First-principles data

GGA-PBE gives Sc2TaNbO8 [Cm, monoclinic] a mass density of 5.208 g/cm^3, a mean distance to the closest neighbouring atom of 1.957 angstrom, a cell length a of 16.00 angstrom, a lattice parameter b of 3.728 angstrom, a cell length c of 5.258 angstrom and a cell angle beta (conventional cell) of 90.02 degrees.
r²SCAN predicts that In4B2P3As3 [Cm, monoclinic] has a mass density of 5.146 g/cm^3, a mean distance to the closest neighbouring atom of 2.220 angstrom, a cell length a of 13.04 angstrom, a lattice parameter b of 3.860 angstrom, a cell length c of 11.39 angstrom and a cell angle beta (conventional cell) of 115.9 degrees.
r²SCAN gives Al4As3N [Pm-3m, cubic] a mass density of 4.513 g/cm^3, a mean distance to the closest neighbouring atom of 2.517 angstrom, a cell length a of 5.034 angstrom, a mean interatomic distance between nitrogen and its 6 nearest neighbouring atoms of 2.517 angstrom and a mean interatomic distance between arsenic and its 6 nearest neighbouring atoms of 2.517 angstrom.
GGA-PBEsol gives TiGe3N4O2 [P1, triclinic] a mass density of 3.982 g/cm^3, a mean distance to the closest neighbouring atom of 1.809 angstrom, a cell length a of 5.228 angstrom, a lattice parameter b of 5.628 angstrom, a cell length c of 5.635 angstrom and a mean interatomic distance between titanium and its 4 nearest neighbouring atoms of 1.878 angstrom.
As measured, LaGaO3 (R-3c) has a = 5.543, c = 13.433 Å (diffraction). As measured, LaGaO3 (perovskite, Pnma) has a density of 7.208 g/cm³ (from unit-cell volume). GGA-PBE gives rhombohedral lanthanum gallium oxide [R-3c, rhombohedral] a mass density of 6.996 g/cm^3, a mean distance to the closest neighbouring atom of 2.087 angstrom, a cell length a of 5.599 angstrom, a cell length c of 13.46 angstrom and a mean interatomic distance between gallium and its 6 nearest neighbouring atoms of 2.005 angstrom.
GGA-PBEsol predicts that RbKLa2Mg4O8 [I4/mmm] has a mass density of 4.374 g/cm^3, a mean distance to the closest neighbouring atom of 2.202 angstrom, a cell length a of 5.716 angstrom, a cell length c of 14.58 angstrom, a mean interatomic distance between potassium and its 8 nearest neighbouring atoms of 2.936 angstrom and a mean interatomic distance between rubidium and its 8 nearest neighbouring atoms of 2.945 angstrom.
GGA-PBE gives In2AlGaS6 [R3, rhombohedral] a mass density of 4.232 g/cm^3, a mean distance to the closest neighbouring atom of 2.441 angstrom, a cell length a of 6.408 angstrom, a cell length c of 17.17 angstrom, a mean interatomic distance between gallium and its 6 nearest neighbouring atoms of 2.536 angstrom and a mean interatomic distance between aluminum and its 6 nearest neighbouring atoms of 2.464 angstrom.
r²SCAN predicts that Cs4SnGeI11Cl [Cm] has a mass density of 4.476 g/cm^3, a mean distance to the closest neighbouring atom of 3.050 angstrom, a cell length a of 14.34 angstrom, a lattice parameter b of 8.295 angstrom, a cell length c of 14.24 angstrom and a cell angle beta (conventional cell) of 109.3 degrees.
GGA-PBE gives AlIn2Ga2P5 [I-4m2] a mass density of 3.978 g/cm^3, a mean distance to the closest neighbouring atom of 2.447 angstrom, a cell length a of 4.014 angstrom, a cell length c of 28.55 angstrom, a mean interatomic distance between indium and its 4 nearest neighbouring atoms of 2.546 angstrom and a mean interatomic distance between aluminum and its 4 nearest neighbouring atoms of 2.405 angstrom.
GGA-PBE gives GeSnO4 [P21/c] a mass density of 6.363 g/cm^3, a mean distance to the closest neighbouring atom of 1.935 angstrom, a cell length a of 5.537 angstrom, a lattice parameter b of 4.693 angstrom, a cell length c of 5.552 angstrom and a cell angle beta (conventional cell) of 112.5 degrees.
GGA-PBEsol predicts that MgZn7O8 [Fm-3m, cubic] has a mass density of 6.551 g/cm^3, a mean distance to the closest neighbouring atom of 2.125 angstrom, a cell length a of 8.520 angstrom, a mean interatomic distance between zinc and its 6 nearest neighbouring atoms of 2.132 angstrom and a mean interatomic distance between magnesium and its 6 nearest neighbouring atoms of 2.116 angstrom.
GGA-PBE gives BaPbTiSnO6 [F-43m, cubic] a mass density of 7.467 g/cm^3, a mean distance to the closest neighbouring atom of 2.176 angstrom, a cell length a of 8.143 angstrom, a mean interatomic distance between barium and its 12 nearest neighbouring atoms of 2.880 angstrom and a mean interatomic distance between lead and its 12 nearest neighbouring atoms of 2.880 angstrom.
GGA-PBE gives CdMgZn2Se4 [P-42m, tetragonal] a mass density of 4.678 g/cm^3, a mean distance to the closest neighbouring atom of 2.533 angstrom, a cell length a of 5.891 angstrom, a cell length c of 5.968 angstrom, a mean interatomic distance between zinc and its 4 nearest neighbouring atoms of 2.503 angstrom and a mean interatomic distance between magnesium and its 4 nearest neighbouring atoms of 2.587 angstrom.
GGA-PBE gives Li6AsPO8 [Pm, monoclinic] a mass density of 2.755 g/cm^3, a mean distance to the closest neighbouring atom of 1.761 angstrom, a cell length a of 4.956 angstrom, a lattice parameter b of 6.253 angstrom, a cell length c of 5.359 angstrom and a cell angle beta (conventional cell) of 90.19 degrees.
r²SCAN gives Pb2GeSi3C3Sn3 [Cm, monoclinic] a mass density of 6.205 g/cm^3, a mean distance to the closest neighbouring atom of 2.174 angstrom, a cell length a of 18.16 angstrom, a lattice parameter b of 3.384 angstrom, a cell length c of 8.811 angstrom and a cell angle beta (conventional cell) of 107.8 degrees.
GGA-PBEsol gives ZrZn [Pmma] a mass density of 7.273 g/cm^3, a mean distance to the closest neighbouring atom of 2.853 angstrom, a mean interatomic distance between zirconium and its 12 nearest neighbouring atoms of 3.000 angstrom and a mean interatomic distance between zinc and its 12 nearest neighbouring atoms of 3.000 angstrom.
GGA-PBEsol gives InB5N6 [Cm, monoclinic] a mass density of 4.478 g/cm^3, a mean distance to the closest neighbouring atom of 1.540 angstrom, a cell length a of 11.63 angstrom, a lattice parameter b of 2.610 angstrom, a cell length c of 6.212 angstrom and a cell angle beta (conventional cell) of 96.04 degrees.
GGA-PBEsol gives Ta3Hf2C5 [Cm, monoclinic] a mass density of 13.37 g/cm^3, a mean distance to the closest neighbouring atom of 2.220 angstrom, a cell length a of 12.74 angstrom, a lattice parameter b of 3.090 angstrom, a cell length c of 6.063 angstrom and a cell angle beta (conventional cell) of 92.60 degrees.
GGA-PBE predicts that In2AlGaO6 [R3] has a mass density of 6.226 g/cm^3, a mean distance to the closest neighbouring atom of 1.996 angstrom, a cell length a of 5.290 angstrom, a cell length c of 13.94 angstrom, a mean interatomic distance between gallium and its 6 nearest neighbouring atoms of 2.063 angstrom and a mean interatomic distance between aluminum and its 6 nearest neighbouring atoms of 1.966 angstrom.
r²SCAN predicts that Cs2AgInClF5 [I4mm, tetragonal] has a mass density of 4.979 g/cm^3, a mean distance to the closest neighbouring atom of 2.390 angstrom, a cell length a of 6.633 angstrom, a cell length c of 9.383 angstrom, a mean interatomic distance between chlorine and its 2 nearest neighbouring atoms of 2.506 angstrom and a mean interatomic distance between fluorine and its 2 nearest neighbouring atoms of 2.319 angstrom.
GGA-PBEsol gives Al2PN [P-4m2, tetragonal] a mass density of 2.783 g/cm^3, a mean distance to the closest neighbouring atom of 2.059 angstrom, a mean interatomic distance between nitrogen and its 4 nearest neighbouring atoms of 1.982 angstrom and a mean interatomic distance between phosphorus and its 4 nearest neighbouring atoms of 2.290 angstrom.
GGA-PBE gives Ba6HfTiO10 [I-42m] a mass density of 5.916 g/cm^3, a mean distance to the closest neighbouring atom of 2.269 angstrom, a cell length a of 7.449 angstrom, a cell length c of 12.24 angstrom, a mean interatomic distance between titanium and its 4 nearest neighbouring atoms of 1.835 angstrom and a mean interatomic distance between hafnium and its 4 nearest neighbouring atoms of 1.942 angstrom.
GGA-PBE predicts that In2GaAlSeS5 [P1, triclinic] has a mass density of 4.472 g/cm^3, a mean distance to the closest neighbouring atom of 2.472 angstrom, a cell length a of 6.438 angstrom, a lattice parameter b of 6.446 angstrom, a cell length c of 6.872 angstrom and a mean interatomic distance between selenium and its 4 nearest neighbouring atoms of 2.659 angstrom.
GGA-PBE predicts that ScAlBr2Cl4 [P-1, triclinic] has a mass density of 3.099 g/cm^3, a mean distance to the closest neighbouring atom of 2.419 angstrom, a cell length a of 6.242 angstrom, a lattice parameter b of 6.452 angstrom, a cell length c of 6.712 angstrom and a mean interatomic distance between chlorine and its 2 nearest neighbouring atoms of 2.445 angstrom.
GGA-PBE predicts that In7Mo [Im-3m, cubic] (remark: not the ground state) has a mass density of 7.683 g/cm^3, a mean distance to the closest neighbouring atom of 3.161 angstrom, a cell length a of 7.299 angstrom, a mean interatomic distance between molybdenum and its 8 nearest neighbouring atoms of 3.161 angstrom and a mean interatomic distance between indium and its 8 nearest neighbouring atoms of 3.161 angstrom.
GGA-PBEsol gives ZnCd2Sn3O6 [Cm] a mass density of 5.839 g/cm^3, a mean distance to the closest neighbouring atom of 2.114 angstrom, a cell length a of 14.44 angstrom, a lattice parameter b of 5.511 angstrom, a cell length c of 5.386 angstrom and a cell angle beta (conventional cell) of 100.0 degrees.
GGA-PBEsol gives Ir2PdNiSi2Ge2 [Pm, monoclinic] a mass density of 10.82 g/cm^3, a mean distance to the closest neighbouring atom of 2.398 angstrom, a cell length a of 5.443 angstrom, a lattice parameter b of 3.517 angstrom, a cell length c of 6.019 angstrom and a cell angle beta (conventional cell) of 90.08 degrees.
r²SCAN gives Sr2AlGaGe2 [Pmm2, orthorhombic] a mass density of 4.588 g/cm^3 and a mean distance to the closest neighbouring atom of 2.784 angstrom.
r²SCAN predicts that Pb2TeS [P4/mmm, tetragonal] has a mass density of 7.653 g/cm^3, a mean distance to the closest neighbouring atom of 3.146 angstrom, a mean interatomic distance between sulfur and its 6 nearest neighbouring atoms of 3.146 angstrom and a mean interatomic distance between tellurium and its 6 nearest neighbouring atoms of 3.146 angstrom.
GGA-PBE gives KRb3SeS4 [R3m] a mass density of 2.696 g/cm^3, a mean distance to the closest neighbouring atom of 2.813 angstrom, a cell length a of 9.543 angstrom, a cell length c of 11.78 angstrom, a mean interatomic distance between rubidium and its 7 nearest neighbouring atoms of 3.445 angstrom and a mean interatomic distance between potassium and its 7 nearest neighbouring atoms of 3.405 angstrom.
GGA-PBEsol predicts that silver fluoroborate [Cmcm, orthorhombic] has a mass density of 3.991 g/cm^3, a mean distance to the closest neighbouring atom of 1.589 angstrom, a cell length a of 7.033 angstrom, a lattice parameter b of 6.359 angstrom, a cell length c of 7.244 angstrom and a mean interatomic distance between silver and its 8 nearest neighbouring atoms of 2.560 angstrom.
r²SCAN gives In2Al3As4Sb [Cm, monoclinic] a mass density of 4.639 g/cm^3, a mean distance to the closest neighbouring atom of 2.509 angstrom, a cell length a of 13.89 angstrom, a lattice parameter b of 4.204 angstrom, a cell length c of 10.29 angstrom and a cell angle beta (conventional cell) of 119.3 degrees.